tetragonal NaLiAsPN4 in I-4, tetragonal; PET-MAD-S 1.6 (machine-learned potential); volume: 11 Å³ per atom
trigonal Sc2O3 in P-3m1, trigonal, (0001)-oriented surface, 22.2 Å film; rSCAN (remark: doubtful: it includes the strain energy of another functional's geometry); specific surface energy: 0.6 J m⁻²
orthorhombic MgGeN2 in Pna21, orthorhombic; DFT-LDA; unit cell dimension a: 5.460 Å; lattice parameter b: 6.565 Å; cell parameter along the c axis: 5.135 Å; ρ: 4.509 g cm⁻³; average nearest-neighbour interatomic distance: 1.899 Å; smallest interatomic separation: 1.842 Å [experiment: a = 5.494, b = 6.611, c = 5.166 Å (wurtzite-derived orthorhombic, powder, on the paper's own axes), density = 4.41 g/cm³ (X-ray density, X-ray powder diffraction)]
orthorhombic GdYGe2 in Amm2, orthorhombic; r²SCAN; magnetization M: 1.8 μB/atom
monoclinic In2GaN3 in Pm, monoclinic, neutral N monovacancy (site 4 of 6), 24-atom cell, from the pure elements; vdW-DF-C09 (remark: doubtful: it includes the strain energy of another functional's geometry); defect formation enthalpy ΔHf: 2.4 eV
tetragonal Pt3In5Ga in I-4m2, tetragonal, (100)-oriented surface, 4.5 Å film; AM05 (remark: doubtful: it includes the strain energy of another functional's geometry); specific surface energy: 1.0 J m⁻²
trigonal InGaAlAs3 in P3m1, trigonal, neutral Al on the In site, 24-atom cell, from the pure elements; RPBE (remark: doubtful: it includes the strain energy of another functional's geometry); defect formation enthalpy ΔHf: -0.7 eV
monoclinic PtNiAl2 in P21, monoclinic, (100)-oriented surface, 14.2 Å film; r²SCAN+rVV10; work function φ: 4.6 eV
half-Heusler TiCoSb, Sb-site Pb, 1 in 8; TPSS (remark: doubtful); net μ_spin per cell: 0.000 μB; largest single-site spin moment (m_max): 0.000 μB
YAl4N5 in C2/m, Zr substituting for Al (6-fold site), 1 in 24; r²SCAN; unit cell dimension a: 9.828 Å; lattice parameter b: 2.969 Å; cell parameter along the c axis: 7.673 Å; average bond length at the dopant site (6 nearest neighbors): 2.198 Å; relative change in volume per atom: 1.784 %
trigonal Li2InGa2As in P3m1, trigonal, Ga-site Si (next to 1 As, 3 In and 3 Li), 1 in 12; GGA-PBEsol; substitutional energy: 0.4 eV
monoclinic Sn2STe in Cm, monoclinic, (010)-oriented surface, 8.5 Å film; GGA-PBEsol; EA: 3.9 eV
Bi2Sc3InSb2Te12, sheet; PET-MAD-S 1.6 (machine-learned potential); formation energy: -0.7 eV/atom
monoclinic W3Ge2Si4 in C2/m, monoclinic, (100)-oriented surface, 11.9 Å film; RPBE; mean density of states in a window of roughly ±0.2 eV centred on EF: 0.341 states/eV per atom
C15 ZrV2 in Fd-3m, cubic, Zr-site Ti, 25% Ti; GGA-PBEsol; mean density of states in a window of roughly ±0.4 eV centred on EF: 1.678 states/eV per atom
tetragonal HfTiC2 in P4/mmm, tetragonal, neutral Ti monovacancy, 32-atom cell, from the pure elements; r²SCAN; defect formation enthalpy ΔHf: 8.8 eV
orthorhombic PbFCl in Pmmn, orthorhombic, neutral Cl monovacancy, under -2% of biaxial strain in the (100) plane, 24-atom cell, from the pure elements; SevenNet-0 (machine-learned potential); defect formation enthalpy ΔHf: 2.0 eV
tetragonal Ag3Cl2F in I4/mmm, tetragonal; GGA-PBEsol; formation energy: -0.6 eV/atom
MnP-type PdGe, (001)-oriented surface, 9.3 Å film; PET-OMat-S (machine-learned potential); specific surface energy: 1.0 J m⁻²
Cu2CdTiS4 in I-42m, (100) surface, 13.6 Å film; GGA-PBEsol; EA: 5.7 eV
cubic SnGe in F-43m, cubic, (110)-oriented surface, 10.8 Å film, hydrogen-capped; PET-OMat-S (machine-learned potential); surface energy γ relative to the bulk crystal and gas-phase H2: 0.344 J m⁻²
Hf2ZrTi2N5 in R-3m, C substituting for N (next to 6 Hf), 20% C; GGA-PBE; mean density of states in a window of roughly ±0.4 eV centred on EF: 0.345 states/eV per atom
In3GaAs2Sb2 in Fmm2; r²SCAN; volume: 30 Å³ per atom
Co, (001) film, about 14 Å thick, with Fe for the outermost Co; LDA (VWN); mean density of states in a window of roughly ±0.2 eV centred on EF: 1.229 states/eV per atom; spin polarization near the Fermi level: -65.05 %; largest single-site spin moment (m_max): 2.626 μB
rhombohedral Sn2CGe in R3m, rhombohedral, (11-20)-oriented surface, 7.8 Å film; DFT-LDA; EA: 4.3 eV
trigonal Si3Ge2Sn in P3m1, trigonal; PET-OMAD-S (machine-learned potential); elastic stiffness constant C44: 31.01 GPa; Hill-averaged Poisson ratio: 0.274; HV (empirical estimate): 5.463 GPa; longitudinal wave velocity of the polycrystalline aggregate: 5.276 km s⁻¹; transverse acoustic velocity vT in polycrystalline form: 2.945 km s⁻¹; Debye temperature ΘD from the average sound velocity: 342.7 K
orthorhombic Ga5P2As3 in Imm2, orthorhombic, (100)-oriented surface, 5.9 Å film; HSE06@PBE; calculated Eg: 0.8 eV [experiment: bulk GaAs0.6P0.4 (alloy, F-43m): band gap = 1.91 eV (300 K)]
cubic ZnTe in F-43m, cubic, Te-site I, 1 in 16; GGA-PBE; unit cell dimension a: 6.227 Å; average bond length at the dopant site (4 nearest neighbors): 2.920 Å; relative change in volume per atom: 2.294 %
Al2AsSb in R3m, neutral Al vacancy (next to 1 As and 3 Sb), under +1.5% of biaxial strain in the (0001) plane ({111} on the underlying cubic axes), 52-atom cell, from the pure elements; PET-OMAD-S (machine-learned potential); defect formation enthalpy ΔHf: 2.4 eV
monoclinic CdPd5Au3In3Sn3 in Cm, monoclinic, close pair; GGA-PBEsol; mean density of states in a window of roughly ±0.4 eV centred on EF: 0.331 states/eV per atom
orthorhombic Zn3SSe2 in Cmc21, orthorhombic, (100)-oriented surface, 5.9 Å film; HSE06@PBE; calculated Eg: 3.6 eV
trigonal ScAlN2 in P3m1, trigonal, (11-20)-oriented surface, 10.0 Å film; GGA-PBEsol; specific surface energy: 1.5 J m⁻²